Calculated properties

Task: estimate the PBEsol result for AgBaGaF6 (space group #149) (remark: doubtful: it includes the strain energy of another functional's geometry).
Answer: ΔE_f -2.67 eV/atom

Task: estimate the SCAN result for TiAu4 (space group #87) (remark: doubtful).
Answer: near-Fermi-level density of states (DOS, window half-width ≈ 0.2 eV) 0.400 states/eV per atom

Task: estimate the PBEsol result for NaCl-type LaAs (remark: doubtful).
Answer: near-Fermi-level density of states (DOS, window half-width ≈ 0.2 eV) 0.100 states/eV per atom

Task: estimate the PBEsol result for ZnSnO3 (space group #12).
Answer: calculated lowest direct bandgap 1.727 eV
Experiment gives ZnSnO3 (R-3) an optical gap of 3.7 eV (at an unstated temperature, by optical absorption).

Q: What does PBE give for LiFeS2O8 (space group #12)?
A: The maximum local spin moment is 3.956 μ_B.
Experimentally, LiFeS2O8 (P21/c) has an ordered moment of 4.33 μB (for Fe, 1.85 K, neutron powder diffraction).

Q: What does PBE give for CdTe?
A: The calculated VBM–CBM gap is 0.59 eV.
In experiments on it, the band gap is 1.5 eV (zinc blende).

Task: estimate the MACE-MPA-0 (machine-learned potential) result for a sheet of PbSnO2 (+2% uniaxial strain in its plane, at right angles to a shortest lattice vector).
Answer: E_strain 0.484 meV atom⁻¹ and 2D uniaxial stress σ (positive in tension) 0.178 N/m

Q: What does PBEsol+U give for ordered Ge0.5Si0.5O2 (space group #164)?
A: The CBM effective mass is 0.51 m0.

Task: estimate the PBE result for ordered Ga0.2Al0.8P (space group #44) (remark: doubtful).
Answer: CBM effective mass 0.34 m0

Q: What does PET-MAD-S 1.6 (machine-learned potential) give for Rb2Cs2PCl (space group #166)?
A: The atomic volume is 45.8 Å³/atom.

Q: What does Stillinger-Weber (force field) give for Cd3ZnSSe3 (space group #8) (+3% biaxial strain in the (001) plane)?
A: The E_strain is 15.84 meV atom⁻¹ and the avg. in-plane stress (+ = tension) is 3.211 GPa.

Task: estimate the PBE result for BaPbZr2O6 (space group #123).
Answer: volumetric mass density 6.942 g/cm³, average nearest-neighbor distance 2.274 angstrom, length of lattice vector a 4.209 angstrom, length of lattice vector c 8.412 angstrom and mean Ba-site bond distance (CN = 12) 2.978 angstrom

Q: What does PBEsol give for ordered Ti0.5Hf0.5C (space group #186)?
A: The volumetric mass density is 8.219 g/cm³, the average nearest-neighbor distance is 2.048 angstrom, the length of lattice vector a is 3.647 angstrom, the length of lattice vector c is 8.784 angstrom and the mean Hf-site bond distance (CN = 4) is 2.192 angstrom.

Task: estimate the PET-MAD-S 1.6 (machine-learned potential) result for PbZnSeTe (space group #156).
Answer: lowest optical-branch frequency at the BZ center (negative for an imaginary mode) 27.38 cm^-1

Task: estimate the HSE06 result for a two-dimensional (2D) nanosheet of ordered ZrS1.5Se0.5 (+1.6% biaxial strain in its plane).
Answer: calculated lowest direct bandgap 1.964 eV

Q: What does r2SCAN+rVV10 give for Fe4SeTe3 (space group P4mm)?
A: The magnetic moment per atom is 1.21 μB per atom.

Q: What does PBE+D3(BJ) give for InGaSSe (space group #160)?
A: The stiffness matrix element C13 is 12.16 GPa, the stiffness matrix element C33 is 36.82 GPa, the stiffness matrix element C44 is 11.01 GPa and the VRH Poisson's ratio is 0.249.

Task: estimate the PBEsol result for BiSbSTe2 (space group Pm) (+0.75% biaxial strain in the (001) plane).
Answer: maximum distance from Sb to its first-shell neighbors 2.744 angstrom and strain along the (001) plane normal -0.941 %

Task: estimate the PW91 result for MgAl (space group #166).
Answer: near-Fermi-level density of states (DOS, window half-width ≈ 0.2 eV) 0.418 states/eV per atom and average electron speed at the Fermi level 11.55 10⁵ m/s

Q: What does HSE06@PBE give for CsAu (space group #221)?
A: The calculated VBM–CBM gap is 1.02 eV.
In the lab, it shows an optical gap of 2.6 eV (CsCl type, 298 K).

Q: What does LAK give for ordered InP0.5As0.5 (space group #8) (remark: doubtful: it includes the strain energy of another functional's geometry)?
A: The ΔE_f is -0.45 eV/atom.

Q: What does PBEsol give for YSc4N5 (space group #139)?
A: The ΔE_f is -1.98 eV/atom.

Task: estimate the PET-MAD-S 1.6 (machine-learned potential) result for In5N2Sb2As (space group #5).
Answer: ΔE_f -0.05 eV/atom

Q: What does vdW-DF give for WHfS4 (space group #160)?
A: The calculated VBM–CBM gap is 0.00 eV.

Q: What does PBEsol give for Bi2AlFeO6 (space group #146) (-3% uniaxial strain along [0001]) (remark: not the ground state)?
A: The average strain perpendicular to the loading direction is 0.497 %.

Q: What does vdW-DF2 give for Ba2InNbO6 (space group #123) (+0.5% biaxial strain in the (001) plane)?
A: The harmonic average of the effective mass of holes over crystal directions is 0.677 m0.

Task: estimate the PBEsol result for NbFeCo3Cu3 (space group #115) (-2.4% uniaxial strain along [001]).
Answer: magnetic moment per atom 0.56 μB per atom

Task: estimate the PBEsol result for a two-dimensional (2D) nanosheet of LiSbSe2 (+2% biaxial strain in its plane) (remark: without LO-TO splitting).
Answer: maximum zone-center phonon frequency (no LO-TO splitting) 288 cm^-1

Q: What does AM05 give for SnO2 (space group #181) (remark: doubtful)?
A: The harmonic average of the effective mass of holes over crystal directions is 6.512 m0.

Q: What does LDA give for alpha-CsPbBr3?
A: The atomic volume is 38.5 Å³/atom.
In the lab, it shows a volume of 40.45 Å³/atom (diffraction).

Q: What does PET-OMAD-S (machine-learned potential) give for Pb3SnTe4 (space group #123) (-1.2% biaxial strain in the (001) plane)?
A: The E_strain is 3.843 meV atom⁻¹ and the avg. in-plane stress (+ = tension) is -1.612 GPa.

Q: What does MACE-MPA-0 (machine-learned potential) give for Mg2Co3Ni3C2 (space group #115)?
A: The atomic volume is 10.9 Å³/atom.